Simulation summary

compound	space group	case	observed	method	calculated bandgap energy [eV]
Si2CGe	Pmn21	(100) surface, 8.2 Å film	-	PBE+D3(BJ)	0.27
ZnMgSe₂	R3̄m, #166	(101̄0)-oriented surface, slab thickness = 7.7 Å	-	revPBE+D3(BJ)	0.56
NaAgLi2H8N4	C2	-	-	HSE06 hybrid DFT	3.60
MgZnF4	-	(100) film, about 13 Å thick ({110} on the underlying tetragonal axes)	-	HSE06@PBE	6.59
M'-lutetium orthotantalate	P2/c, #13	-	-	DFT (PBEsol)	3.99
GaAl₃Li₄O₈	C2, #5	-	-	HSE06@PBE	5.83
AlGaYN₃	P2₁, #4	-	-	HSE06@PBE	3.73
BiSbSeTe2	R3m	sheet, 2 layers	-	HSE06 hybrid DFT	0.68
Mg₂PbI₃Br₃	Pm, #6	-	-	PBE+D3(BJ)	2.37
In₃P₂As	P3m1, #156	(112̄0)-oriented surface, slab thickness = 8.3 Å	-	HSE06 hybrid DFT	1.89
MoSSe	Cm, #8	-	MoSSe (P3m1): band gap = 1.96 eV (film, 1 layer, 13 K, scanning tunnelling spectroscopy)	HSE06@PBE	1.21
MoTaGe₂Si₂	-	(100)-oriented slab, ~8 Å thick, indexed on the ordered crystal's axes, outermost Ge replaced by Ti	-	DFT (PBE)	0.00
vanadium(IV) selenide (VSe₂)	P3̄m1, #164	isolated sheet, layer count 2	-	vdW-DF-cx	0.00
AgInGe2O6	R-3	(11-20) surface, 10.4 Å film	-	LAK	1.73
VNb₂Ta₃N₆	P31m, #157	-	-	TPSS	0.00
HgCdCl₄	C2/m, #12	-	-	HSEsol	3.50